Compound, Space group, System, Theory, Average volume per atom [A^3/atom], experiment
orthorhombic PtSi, Pnma, +1% uniaxial strain along [001], revPBE, 16, unstrained PtSi (Pnma): volume = 14.79 Å³/atom (diffraction)